Computed values

YLiCs2Cl6 in P-3m1, no. 164 by DFT-HSE06 → calculated band gap 6.4 eV; vs experiment: YLiCs2Cl6 (Fm-3m): band gap = 7.5 eV (estimate from optical spectroscopy)